At the r2SCAN meta-GGA level, ordered GaAs₀.₅P₀.₅ (Cm) shows a volume of 21.5 Å^3/atom.
According to HSE06 hybrid DFT, beta-Mg₂Si (-1% strain applied along the [111] axis) has a lattice parameter a of 6.316 Å, a density of 2.022 g/cm^3, an average nearest-neighbor distance ⟨d_NN⟩ of 2.717 Å, a d_min(Si–first shell) of 2.717 Å, a maximum first-shell bond length around silicon of 2.741 Å and a strain averaged over the two transverse directions of 0.174 %. Measurements on unstrained Mg2Si (Fm-3m) find a density of 1.98 g/cm³ (300 K). Measurements on unstrained Mg2Si (anti-fluorite, Fm-3m) find a = 6.35 Å (298 K).
According to HISS, Zn₂AgCu (Fm3̄m) has a K_0 of 105 GPa.
At the DFT-LDA level, ScZnSe₂ (R3̄m) shows a volume of 19.0 Å^3/atom.
At the revTPSS level, Pb₆S₅ (C2/m) shows a D(E) averaged from about 0.4 eV below to about 0.4 eV above E_F of 0.188 states/eV per atom.
According to EAM (force field), MoPt2-type Pt₂W ((001) biaxial strain, ε_∥ = +3%, ε_⊥ = 0) has a strain energy E_s of 33.51 meV/atom and an average of the two in-plane principal stresses (tension taken as positive) of 10.26 GPa.
At the r2SCAN meta-GGA level, Ba2MgS3 (Immm) (remark: doubtful) shows a directionally averaged hole effective mass (harmonic mean) of 0.713 m₀.
According to r2SCAN meta-GGA, ordered Mg₀.₅Cd₀.₅S₀.₅Te₀.₅ (R3m) has a volume of 28.8 Å^3/atom.
According to r2SCAN meta-GGA, SnSi₅C₆ (P3m1) (-0.8% isotropic strain within the (0001) plane) has a lattice parameter a of 3.134 Å, a unit-cell edge length c of 15.62 Å, a density of 4.141 g/cm^3, an average nearest-neighbor distance ⟨d_NN⟩ of 1.893 Å, a d_min(Sn–first shell) of 2.041 Å and a maximum first-shell bond length around tin of 2.197 Å.
At the DFT (PBEsol) level, PdPtAgGa (I4/mmm) (-1% biaxial strain in the (001) plane) (remark: without LO-TO splitting) shows a highest Γ-point phonon frequency of 232 cm⁻¹.
According to r2SCANh, monoclinic Ga₂O₃ has a calculated minimum direct energy gap of 3.967 eV. Experiment gives it a smallest direct gap of 4.9 eV (β, ARPES).
At the PET-OMat-S (machine-learned potential) level, Cu₈Ni (I4/mmm) (remark: without LO-TO splitting) shows a highest Γ-point phonon frequency of 230 cm⁻¹.
According to AM05+U, InY₃N (Pm3̄m) (lattice fixed to that of Sc₃InN) has a D(E) averaged from about 0.2 eV below to about 0.2 eV above E_F of 0.283 states/eV per atom.
According to PET-OMAD-S (machine-learned potential), In2B2P3Sb (R3m) has a wavenumber of the lowest-lying optical phonon at the Brillouin zone centre (negative if imaginary) of 40.24 cm⁻¹.
According to DFT (PBEsol), CuPt-ordered InAs₀.₅Sb₀.₅ (remark: without LO-TO splitting) has a highest Γ-point phonon frequency of 203 cm⁻¹.
At the r2SCAN+D3(BJ)-ATM level, VMgO₃ (Cmcm) shows a volume of 13.8 Å^3/atom. Measurements on VMgO3 (Cmmm) find a volume of 13.88 Å³/atom (diffraction).